alpha-quartz germanium(IV) oxide (No. 154), -1% (101̄0) biaxial strain; HSE06@PBE; calculated band gap 5.1 eV [observed: unstrained GeO2 (hexagonal, quartz type, P3121): band gap = 6.6 eV]
orthorhombic europium vanadium boride Eu₃VB₇ (No. 63); PBE+U; lattice constant a 3.455 Å; lattice constant b 16.77 Å; lattice constant c 9.751 Å
TiMoSe2Te2 (Pm); PBE; density of states within about 0.4 eV of the Fermi level 0.640 states/eV per atom
CdBr2, sheet, on the lattice of CdCl2; HSE06@PBE; ionization potential 7.8 eV
hexagonal quicksilver (No. 191); SCAN; density of states within about 0.2 eV of the Fermi level 0.140 states/eV per atom
GaAl3PAs3 (Cm), +1.6% uniaxial strain along [010]; GFN1-xTB (tight binding); volume 22 Å³/atom
cubic intermetallic KPb₂ (No. 227); r²SCAN (remark: doubtful); volume 36 Å³/atom [observed: KPb2 (P63/mmc): volume = 34.44 Å³/atom (diffraction)]
tetragonal ordered Cd₀.₅Hg₀.₅S (No. 115), uniaxially strained by -1% along [110]; MACE-MPA-0 (machine-learned potential); energy relative to the unstrained cell 0.170 meV/atom; uniaxial stress, positive in tension -0.200 GPa
rhombohedral CTiO₄ (No. 166), under an applied pressure of 8 GPa; PBE; lattice constant a 4.764 Å; lattice constant c 27.81 Å; density 2.258 g/cm³; mean distance to the nearest neighbour 1.525 Å; mean distance from the Ti site to its 4 nearest neighbours 1.753 Å
tetragonal ordered InP₀.₆As₀.₄ (No. 119); PBE; lattice constant a 4.281 Å; lattice constant c 30.20 Å; density 4.902 g/cm³; mean distance to the nearest neighbour 2.608 Å
Ti3SeS2 (Cm); PBEsol (remark: doubtful); density of states within about 0.2 eV of the Fermi level 0.190 states/eV per atom
AuSn8Sb (C222); r²SCAN; lattice constant a 6.518 Å; lattice constant b 12.53 Å; lattice constant c 6.748 Å; density 7.644 g/cm³; mean distance to the nearest neighbour 2.934 Å; shortest distance from Sb to its first shell of neighbours 3.165 Å
monoclinic barium disilicate (No. 12); PBEsol; volume 11 Å³/atom [observed: BaSi2O5 (Pnma): volume = 15.05 Å³/atom (diffraction)]
cubic elemental antimony (No. 229); PBE+D3(BJ); density of states within about 0.2 eV of the Fermi level 0.603 states/eV per atom; mean Fermi velocity 14.64 10⁵ m/s; energy relative to the R-3m structure 169.3 meV/atom
cubic trigermanium tetranitride (No. 220); PBEsol; formation energy -0.1 eV/atom [observed: Ge3N4 (phase not stated): formation enthalpy = -15.7 kcal/mol, or -0.0973 eV/atom (298 K)]
trigonal ordered Hg₀.₂₅Zn₀.₇₅S (No. 156); Stillinger-Weber (force field); volume 21 Å³/atom
monoclinic Ge₅C₇ (No. 8), -0.75% (010) biaxial strain; PBEsol; calculated band gap 0.0 eV
orthorhombic intermetallic CrMn₂ (No. 69); PBEsol; magnetic moment 0.5 μB/atom
orthorhombic intermetallic VPtNi (No. 47), +3% (001) biaxial strain; MACE-MPA-0 (machine-learned potential); volume 14 Å³/atom
rhombohedral ordered In₀.₄Al₀.₆As (No. 160); PBE+SOC; electron effective mass 0.07 m_e
rhombohedral ordered InP₀.₅Sb₀.₅ (No. 160); r²SCAN; volume 30 Å³/atom
trigonal lutetium yttrium oxide LuYO₃ (No. 156); PBEsol; calculated band gap 4.3 eV
trigonal Ge₃C (No. 156); LDA; density 5.739 g/cm³; mean distance to the nearest neighbour 2.126 Å; lattice constant a 3.577 Å; lattice constant c 12.01 Å; mean distance from the C site to its 4 nearest neighbours 2.102 Å
trigonal AlBN₂ (No. 156); AM05; electron effective mass 0.49 m_e